Within DFT-PBEsol, the (010) surface of monoclinic GaAlAs2 (gallium aluminum arsenide) (Cm) (10.0 Å slab) is found to have an electron affinity χ of 4.00 eV.
Within DFT-PBE, the orthorhombic platinum monosilicide(001) surface (12.0 Å slab) is found to have a vacuum work function of 4.70 eV. In the lab, PtSi (Pnma) shows a work function of 4.97 eV.
A freestanding sheet of 1T-tantalum disulphide (layer count 1) was studied in DFT (LDA), where its E_f equals -1.16 eV/atom.
orthorhombic PtPdSi2 (platinum palladium silicide) (Pmc21) was studied in DFT (LDA) (remark: doubtful: it includes the strain energy of another functional's geometry), where its E_f equals -0.67 eV/atom.
Carbon on the nitrogen site (3-fold site) in hexagonal Sr6GaN5 (strontium gallium nitride) (P63/mcm) (site fraction 1/10) was studied in DFT-r2SCAN, where its energy of substitution equals 3.00 eV.
The (11-20) surface of hexagonal TaNbP2 (tantalum niobium phosphide) (P-6m2) (5.0 Å slab) was studied in DFT-PBE, where its surface energy equals 2.30 J m⁻².
Within DFT-PBE, the (010) surface of monoclinic InGa2AlP4 (indium gallium aluminum phosphide) (Cm) (5.9 Å slab) is found to have an average nearest-neighbour interatomic distance of 2.382 Å, a film thickness (nucleus to nucleus) of 4.577 Å and a minimum atomic pair distance r_min of 2.332 Å.
A neutral iridium vacancy defect in tetragonal iridium(IV) oxide (P42/mnm) (cell size N_atoms = 24) was studied in DFT-r2SCAN, where its density of electronic states g(E) within roughly 0.4 eV on either side of the Fermi level equals 0.522 states/eV per atom.
hexagonal WMo3Te8 (tungsten molybdenum telluride) (P-6m2) was studied in DFT-PBEsol, where its theoretical widest gap in the density of states around EF equals 0.675 eV and its theoretical E_LUMO − E_HOMO equals 0.675 eV.
orthorhombic digold trioxide (Fdd2) was studied in DFT-PBE, where its cell parameter a equals 10.60 Å, its lattice parameter b equals 12.99 Å and its cell parameter along the c axis equals 4.058 Å. As measured, it has a = 10.52, b = 12.827, c = 3.838 Å (diffraction, on the paper's own axes).
monoclinic Y2Lu2O3S3 (Pm) was studied in MACE-MPA-0 (machine-learned potential), where its E_f equals -2.84 eV/atom.
Within DFT-PBE, monoclinic SrCaPbSnO6 (Cm) is found to have a volume of 14.2 Å³ per atom.
the trigonal Ge3Sn(11-20) surface (P3m1) (film thickness: 8.3 Å, termination: H) was studied in PBEsol+D3(BJ), where its electron affinity χ equals 3.50 eV.
the tetragonal Ta-W compound Ta2W(110) surface (P4/mmm) (6.9 Å slab) was studied in MACE-MPA-0 (machine-learned potential), where its surface energy equals 2.68 J m⁻².
A freestanding sheet of WMoS2Te2 was studied in DFT-r2SCAN (remark: doubtful), where its electron affinity χ equals 4.78 eV.
monoclinic BiSbSeTe2 (C2/m) was studied in rev-vdW-DF2, where its volume equals 31.9 Å³ per atom.
the monoclinic InGaAlBSb4(010) surface (Cm) (10.7 Å slab) was studied in DFT (LDA) (remark: doubtful: it includes the strain energy of another functional's geometry), where its surface energy equals 0.42 J m⁻².
A sheet of PtS2 (P-3m1) (2 layers) was studied in DFT-PBE, where its theoretical minimum direct band gap equals 1.230 eV.
A neutral zirconium vacancy defect in tetragonal zirconium oxide (P42/nmc) (cell size N_atoms = 24) was studied in DFT-r2SCAN, where its total magnetic moment per cell equals 4 μB and its max. atomic spin moment ms equals 0.681 μB.
Within DFT-PBEsol, a neutral nickel self-interstitial in CdI2-type nickel ditelluride (cell size N_atoms = 27) is found to have a density of electronic states g(E) within roughly 0.4 eV on either side of the Fermi level of 0.560 states/eV per atom.
Pt (Fm-3m) was studied in DFT-PBE (remark: doubtful), where its density of electronic states g(E) within roughly 0.4 eV on either side of the Fermi level equals 1.556 states/eV per atom.
Within DFT (LDA), K2MnF4 (I4/mmm) is found to have a theoretical band gap Eg of 1.11 eV.
The (0001) surface of Al2O3 (P3121) (5.5 Å film) was studied in DFT (LDA), where its electron affinity χ equals 3.75 eV. When Al2O3 (phase not stated) is measured, the electron affinity is 1.35 eV.
Within MACE-MPA-0 (machine-learned potential), rhombohedral Cu2SeBr (R3m) is found to have a volume of 22.6 Å³ per atom.